Simulation summary

| Formula | Space group | System | Functional | Remark | Result | measured |
|---|---|---|---|---|---|---|
| MoSTe | R3m, #160 | 2D sheet, 2-layer-thick film | PBE+D3(BJ) | doubtful | conduction band minimum below the vacuum level 5.8 eV | - |
| Ruddlesden-Popper Rb$_{2}$CdCl$_{4}$ (100) | - | 10.4 Å slab | DFT (PBEsol) | - | γ$_{surf}$ 0.1 J m-2 | - |
| ferroelectric LiTaO3 | R3c | (11-20) surface, 5.2 Å film | MACE-MPA-0 (machine-learned potential) | - | γ$_{surf}$ 0.9 J m-2 | - |
| Al$_{2}$Cu (110) | Pmmm, #47 | 8.7 Å slab | AM05 | - | mean density of states in a window of roughly ±0.2 eV centred on E$_{F}$ 0.408 states/eV per atom | - |
| NiSi | Pmmn, #59 | - | PET-OMat-S (machine-learned potential) | - | V/N 12 Å³/atom | NiSi (Pnma): volume 12.15 Å³/atom (diffraction) |
| Cu2FeSSe2 | P3m1 | neutral Fe-on-Cu antisite (next to 4 S), 36-atom cell | DFT (PBEsol) | - | mean density of states in a window of roughly ±0.4 eV centred on E$_{F}$ 0.509 states/eV per atom; spin polarization near E$_{F}$ -11.92 %; net spin magnetisation per cell 14.41 μ_B; largest local magnetic moment (spin contribution) 2.666 μ_B | - |
| alpha-TeO$_{2}$ (001) | - | 7.4 Å slab | HSE06@PBE | - | conduction band minimum below the vacuum level 2.5 eV | - |
| Ta$_{3}$Nb$_{4}$VC$_{5}$N$_{3}$ | Cm, #8 | - | DFT (PBEsol) | - | heat of formation -0.6 eV per atom | - |